Task: estimate the DFT (PBE) result for orthorhombic Cu2ClI in No. 26.
Answer: ΔHf -0.31 eV per atom

Q: What does DFT (PBEsol) give for tetragonal LiAg2BN2 in No. 139?
A: The ΔHf is 0.17 eV per atom.

Q: What does DFT (PBE) give for hexagonal RbAuTe2 in No. 194 (remark: doubtful: it includes the strain energy of another functional's geometry)?
A: The ΔHf is -0.25 eV per atom.

Q: What does DFT-LDA give for cubic LiInAuSn in No. 216?
A: The ΔHf is -0.26 eV per atom.

Task: estimate the rSCAN result for trigonal Au3CdSn in No. 156 (remark: doubtful: it includes the strain energy of another functional's geometry).
Answer: ΔHf -0.12 eV per atom

Task: estimate the DFT-LDA result for VSnS2Se2 in P3m1 (remark: doubtful: it includes the strain energy of another functional's geometry).
Answer: ΔHf -0.53 eV per atom

Q: What does DFT (PBEsol) give for orthorhombic Zn7SSe6 in No. 44?
A: The ΔHf is -0.68 eV per atom.

When KCl (Fm-3m) is measured, the formation enthalpy is -436.7 kJ/mol (298 K, Kubaschewski thermochemical tables).
Task: estimate the r²SCAN+rVV10 result for rock-salt KCl in Fm-3m.
Answer: ΔHf -2.27 eV per atom

Task: estimate the DFT (PBEsol) result for monoclinic Mg3CdHg4O8 in No. 6.
Answer: ΔHf -1.21 eV per atom

Task: estimate the SevenNet-0 (machine-learned potential) result for orthorhombic Sc4YN5 in No. 71.
Answer: ΔHf -1.88 eV per atom

Q: What does PET-OMat-S (machine-learned potential) give for Al2PdAu in Fm-3m?
A: The ΔHf is -0.58 eV per atom.

Q: What does DFT (PBEsol) give for tetragonal Cd7Ge in No. 123?
A: The ΔHf is 0.06 eV per atom.

Task: estimate the revTPSS result for monoclinic Bi2ScFeO6 in No. 8 (remark: doubtful: it includes the strain energy of another functional's geometry).
Answer: ΔHf -1.77 eV per atom

Task: estimate the DFT (PBE) result for rhombohedral In3AlO6 in No. 146 (remark: doubtful: it includes the strain energy of another functional's geometry).
Answer: ΔHf -1.93 eV per atom

Task: estimate the SevenNet-0 (machine-learned potential) result for a sheet of NbSn2STe4Se.
Answer: ΔHf -0.39 eV per atom

Q: What does PBE+U give for RbNiSO4 in P21?
A: The ΔHf is -1.70 eV per atom.